{"formula": "BaPbZr2O6 (barium lead zirconium oxide)", "sg": "#25", "case": "(001) biaxial strain, ε = -2%", "xc": "MACE-MPA-0 (machine-learned potential)", "volume [Å^3/atom]": 15.1}
{"formula": "Pb3SnSe2Te2", "sg": "#47", "xc": "PBEsol", "volume [Å^3/atom]": 30.5}
{"formula": "WHfTe4 (tungsten hafnium telluride)", "sg": "#156", "case": "pressurized to 6 GPa", "xc": "rev-vdW-DF2", "computed energy gap [eV]": 0.00}
{"formula": "NbWTe4 (niobium tungsten telluride)", "case": "atomically thin sheet, uniaxially strained by +2% along a shortest lattice vector", "xc": "LDA", "vacuum work function [eV]": 5.23}
{"formula": "HfZrNiP", "sg": "Pm", "xc": "LDA", "volume [Å^3/atom]": 15.6}
{"formula": "Cd2SSe", "sg": "#156", "case": "pressurized to 1.5 GPa", "xc": "r2SCAN", "volume [Å^3/atom]": 26.5}
{"formula": "Ni2CuAl5 intermetallic", "sg": "#6", "xc": "PBE", "remark": "doubtful: it includes the strain energy of another functional's geometry", "formation energy [eV per atom]": -0.30}
{"formula": "Bi2Te3 (bismuth telluride)", "case": "atomically thin sheet, in-plane strain: +2.25%, biaxial", "xc": "r2SCAN", "ionisation energy [eV]": 5.76}
{"formula": "Hf3ZrMo8 intermetallic", "sg": "#160", "case": "(0001) biaxial strain, ε = -1.6%", "xc": "PET-OMAD-S (machine-learned potential)", "E_strain [meV per atom]": 6.329, "average in-plane stress (σ_xx + σ_yy)/2 (tensile > 0) [GPa]": -3.754}
{"formula": "HfGeO4", "sg": "#115", "xc": "PBE", "frequency of the lowest Γ-point optical mode (negative values denote imaginary frequencies) [cm-1]": 30.61}
{"formula": "HfTiNbRuN4", "sg": "#10", "xc": "PBE", "formation energy [eV per atom]": -1.15}
{"formula": "Zn2GeSiN4", "sg": "#7", "case": "(010) biaxial strain, ε = +1.5%", "xc": "PET-MAD-S 1.6 (machine-learned potential)", "volume [Å^3/atom]": 11.0}
{"formula": "Si", "sg": "Ia-3", "xc": "WC", "volume [Å^3/atom]": 18.1, "experiment": "volume 18.26 Å³/atom (diffraction)"}
{"formula": "HfSiC2", "sg": "#160", "xc": "PET-OMAD-S (machine-learned potential)", "volume [Å^3/atom]": 13.0}
{"formula": "BaIn2Al2 intermetallic", "sg": "#44", "case": "(001) biaxial strain, ε = +1.2%", "xc": "PBEsol", "longest Al–neighbour distance in the first coordination sphere [Å]": 2.882, "ε_⊥ (normal to the (001) plane) [%]": -0.851}
{"formula": "WMoO4 (tungsten molybdenum oxide)", "sg": "#187", "xc": "PBE+D3(BJ)", "frequency of the lowest Γ-point optical mode (negative values denote imaginary frequencies) [cm-1]": 23.55}